Computed values

1. SrCuOS (Cmcm): GGA-PBE mean atomic volume 20 Å3/atom
2. D023-ZrGa3 (I4/mmm): GGA-PBE (remark: doubtful: it includes the strain energy of another functional's geometry) ΔE_f -0.5 eV per atom
3. WSeTe, free-standing 2D crystal: GGA-PBE calculated VBM–CBM gap 1.4 eV
4. cubic perovskite RuBaO3 (Pm-3m, #221): r²SCAN ΔE_f -2.0 eV per atom
5. SrEu (Cmmm), +4.5% shear strain between [010] and [001]: GGA-PBEsol mean density of states in a window of roughly ±0.4 eV centred on E_F 2.198 states/eV per atom, largest on-site spin moment 7.116 Bohr magnetons, E_strain 0.547 meV atom⁻¹, shear stress σ_s 0.094 GPa
6. hexagonal ZrN (P6_3/mmc, #194): GGA-PBEsol mean atomic volume 12 Å3/atom; vs measured: ZrN (Fm-3m): volume 11.99 Å³/atom (diffraction)
7. rhombohedral ordered In1.5Al0.5O3 (R3, #146), +2% biaxial strain parallel to (10-10): DFT-LDA mean atomic volume 12 Å3/atom
8. tetragonal ordered Si0.5Ge0.25Sn0.25 (P-4m2, #115), +2% biaxial strain parallel to (001): GGA-PBEsol lowest zone-center optical phonon frequency (negative if imaginary) 75.00 cm^-1
9. FeSe (R-3m), on the lattice of MnSe: GGA-PBEsol average nearest-neighbor distance 2.649 angstrom, ⟨d⟩ from the Fe site to its 6 NNs 2.649 angstrom
10. tetragonal Cu3Ba2LuO6 (P4/mmm, #123), +1% biaxial strain parallel to (110): PET-OMat-S (machine-learned potential) mean atomic volume 15 Å3/atom; vs measured: unstrained Cu3Ba2LuO6 (P4/mmm): volume 14.55 Å³/atom (diffraction)
11. tetragonal ordered Zn0.25Cd0.75Se (I-42m, #121), under uniaxial strain of -2.4% in the [110] direction: r²SCAN+rVV10+SOC calculated VBM–CBM gap 0.9 eV
12. BaHfS3 (P63/mmc): MACE-MPA-0 (machine-learned potential) mean atomic volume 26 Å3/atom
13. tetragonal SnCuP2 (I-42d, #122): r²SCAN calculated VBM–CBM gap 0.0 eV
14. orthorhombic ordered In0.5Ga0.5Te (I222, #23), +1.6% biaxial strain parallel to (001): r²SCAN calculated VBM–CBM gap 0.2 eV
15. wurtzite BeO (P63mc), +2.25% shear strain between [0001] and [11-20]: GGA-PBEsol (remark: without LO-TO splitting) highest-frequency Γ mode without LO–TO splitting 872 cm^-1; vs measured: unstrained BeO (bromellite, P63mc): highest zone-centre phonon 1097 cm⁻¹ (Raman)
16. Ti4Al2CN (P-3m1): GGA-PBEsol mean density of states in a window of roughly ±0.2 eV centred on E_F 0.446 states/eV per atom